DFT results

- Be1 S1 Si2 [R3m, no. 160]: a fit to the RPA's screening (on r2SCAN's bands) screening parameter 1.24 Å⁻¹
- ordered W$_{0.5}$Mo$_{0.5}$O$_3$ [Pc, no. 7], (010)-oriented surface: r2SCAN E$_{vac}$ − E$_{VBM}$ 8.29 eV
- Cu1 La1 O3 [C2/c, no. 15]: r2SCAN+U mean atomic volume 13.9 Å3/atom; vs expt.: Cu1 La1 O3 (P4/mmm): volume 11.59 Å³/atom (diffraction)
- B1 Na1 O2 [P6$_3$/m, no. 176]: HSE06 calculated bandgap energy 5.68 eV
- Mo1 Si2 Ti1 V4 [P-4m2, no. 115]: r2SCAN calculated density 6.20 g/cc, E$_{hull}$ (compound itself excluded from the hull) 68 meV per atom, atomization energy per atom 5.27 eV atom⁻¹, electronic density of states at the Fermi level N(E$_F$) 1.17 per eV per atom
- Po1 Ra1 [Fm-3m, no. 225]: r2SCAN+rVV10 magnetic moment per atom 0.00 μB per atom
- Ag1 Ga1 P4 Si2 [I-4, no. 82], (101)-oriented surface: r2SCAN (remark: may be polar) E$_{surf}$ 0.94 J m⁻²
- Be2 C5 V4 [P-3m1, no. 164]: r2SCAN magnetic moment per atom 0.00 μB per atom
- Al1 O5 Sc1 Ti1 [Amm2, no. 38], (302)-oriented surface: r2SCAN E$_{surf}$ 1.15 J m⁻²
- Ir5 Li3 Ni1 Zn1 [Cm, no. 8], (40-3)-oriented surface, without spin polarization: PBEsol E$_{surf}$ 2.04 J m⁻²
- Sb1 Ti3 [Pm-3n, no. 223], (100)-oriented surface: r2SCAN E$_{surf}$ 1.64 J m⁻²
- Nd2 Ni1 O5 Pd1 [P4$_1$, no. 76]: an optimally tuned hybrid (PBE-based) (remark: 4f levels left out) calculated direct–fundamental bandgap difference (optimally tuned hybrid functional) 0.03 eV, tuned fraction of short-range exact exchange 13.0 %, spread of the Wannier function used for tuning 0.92 Å²
- tetragonal Al$_2$S$_3$: r2SCAN heat of formation -1.24 eV atom⁻¹; vs expt.: Al2S3 (P61): formation enthalpy -724 kJ/mol (single crystal, 298 K)
- Au1 Cu1 Dy1 [I4mm, no. 107]: PBEsol (remark: 4f moments left out) magnetic moment per atom 0.00 μB per atom
- HgAl2SiSb4 [I-4]: r2SCAN heat of formation -0.05 eV atom⁻¹
- H1 Hf2 In1 N4 Na2 [R-3m, no. 166], temperature: 300: Boltzmann equation in PET-MAD, on a structure that the potential relaxed and DFT didn't average lattice thermal conductivity at 300 K from the Boltzmann transport equation with a machine-learned potential 9.65 W/m-K, κ$_L$ along the highest-κ$_L$ direction (BTE, MLIP, 300 K) 13.44 W/m-K, smallest eigenvalue of κ$_{lat}$ (ML potential, phonon BTE, T = 300 K) 2.08 W/m-K, lattice thermal conductivity anisotropy ratio κ$_{max}$/κ$_{min}$ at 300 K (BTE, machine-learned potential) 6.48, directionally averaged lattice thermal conductivity κ$_L$ of the isotopically pure crystal at 300 K from the phonon BTE with an ML potential 9.70 W/m-K, MLIP-BTE average phonon linewidth normalized by frequency at 300 K 2.15 %
- Ga3 In2 O7 [C2/m, no. 12], (10-1)-oriented surface: r2SCAN E$_{surf}$ 0.64 J m⁻²
- BaCu2Ga2 [I4/mmm], (001) surface: r2SCAN work function φ 1.39 eV
- As1 S3 Sc1 [Pnma, no. 62]: r2SCAN+rVV10 heat of formation -1.15 eV atom⁻¹
- Ag1 As1 Ga1 P3 Si2 [P1, no. 1], temperature: 300, grain: 50, mass of: Si, mass: 72.6: Boltzmann equation in the hybrid HSE06, with Si's mass set to 72.6 average lattice thermal conductivity at 300 K for a grain size of 50 nm (BTE, HSE06, atomic mass of one element changed) 4.20 W/m-K
- Ge1 O6 Te1 Zn1 [P312, no. 149]: DD-r2SCANH with spin-orbit coupling calculated bandgap energy 5.24 eV
- Ca2TeBrCl [R3m]: HSE06+D3 calculated smallest direct gap 3.71 eV, calculated density 3.65 g/cc, E$_{hull}$ (compound itself excluded from the hull) 34 meV per atom
- As2 S1 Sc3 [Immm, no. 71]: PBEsol incompressibility 97 GPa
- NH$_4$Br phase IV: rev-vdW-DF2 heat of formation -0.53 eV atom⁻¹; vs expt.: NH4Br (solid, Pm-3m): formation enthalpy -271 kJ/mol (298 K)
- Br5 Si1 Y1 [P2$_1$/m, no. 11]: r2SCAN with independent particles and HSE06's gap ion-clamped dielectric constant within the independent-particle approximation (IPA) 3.38, photovoltaic efficiency limit for an absorber thickness of 500 nm 9.8 %, α(589 nm) 0.00 per μm
- La1 Mo1 O3 [Pnma, no. 62]: HSE06 max. atomic moment 1.55 Bohr magnetons, saturation magnetization 0.00 T, energy of the lowest non-ferromagnetic order relative to the ferromagnetic state -168 meV per magnetic atom
- N2 Th1 [Pbca, no. 61], without spin polarization: r2SCAN heat of formation -1.26 eV atom⁻¹
- Co4 Ga1 Li1 O8 [F-43m, no. 216]: r2SCAN+U calculated smallest direct gap 2.53 eV, calculated fundamental gap including spin–orbit effects 2.53 eV
- NbZn2Ga [P4/mmm]: r2SCAN magnetic moment per atom 0.00 μB per atom
- Ca1 N8 Y7 [Fm-3m, no. 225]: r2SCAN mean atomic volume 14.7 Å3/atom
- Au1 Ir3 O8 [Cmmm, no. 65], (001)-oriented surface: r2SCAN work function φ 5.80 eV
- Ga2 O9 Tb4 [P2$_1$/c, no. 14]: r2SCAN modulus of rigidity (G) 62 GPa, Young's modulus 161 GPa